| Crystal | Space group | Functional | V/N [Å³ per atom] | measured |
|---|---|---|---|---|
| K2CaHfSe4 | P2/m | r2SCAN+rVV10 | 27 | - |
| Mn6FeIr | P4/mmm | r2SCAN | 14 | - |
| Mg2PtCu | I-4m2 | r2SCAN | 15 | - |
| Cs4RbF6 | R-3c | r2SCAN | 25 | - |
| BaPdWO6 | P312 | r2SCAN | 15 | - |
| SrIr3Al2 | P6/mmm | r2SCAN | 18 | - |
| Sr2Pd3PtGa4 | P-4m2 | r2SCAN | 20 | - |
| WO2(SeO3) | Cc | r2SCAN | 14 | - |
| NiPd3Pt12 | P4/mmm | r2SCAN | 15 | - |
| KZnPuO5 | C2/c | r2SCAN | 16 | - |
| MgZn2Ga3 | Cmmm | r2SCAN | 17 | - |
| Pd2PtGe | P4/mmm | r2SCAN | 15 | - |
| C22H22N2O6 | P-1 | r2SCAN+rVV10 | 9 | - |
| Sr2PdAu3Sn4 | P-4m2 | r2SCAN | 25 | - |
| Pt2InSn | Pmmn | r2SCAN | 20 | - |
| Ta3W2Ir | P4/mmm | r2SCAN | 17 | - |
| HfPdSi | P-62m | r2SCAN | 16 | HfPdSi (Pnma): volume = 16.05 Å³/atom (diffraction) |
| MgMn4GaC2 | P-6m2 | r2SCAN | 12 | - |
| Zr4WC5 | R-3m | r2SCAN | 12 | - |
| YHf2Ir3 | P4/mmm | r2SCAN | 18 | - |
| C16H14N2O4S | P2_1 | r2SCAN+rVV10 | 10 | - |
| CsMgAcF6 | Imma | r2SCAN | 18 | - |
| RbTl2YI6 | R3 | r2SCAN+rVV10 | 46 | - |
| Ta6O13 | C2/m | r2SCAN | 13 | - |
| Cs5SbS4F2 | Amm2 | r2SCAN+rVV10 | 36 | - |
| SrY4Au5 | P4/mmm | r2SCAN | 24 | - |
| RuRh2In4 | I4/mmm | r2SCAN | 18 | - |
| Np(PO4)Cl | C2/m | r2SCAN | 15 | - |
| K5SiO4(OH) | C2/m | r2SCAN | 17 | - |
| Ga2HfCl6 | P-31m | r2SCAN+rVV10 | 29 | - |
| InTiSe2 | P-6m2 | r2SCAN | 23 | - |
| Y2Cu3Ga5 | P-4m2 | r2SCAN | 17 | - |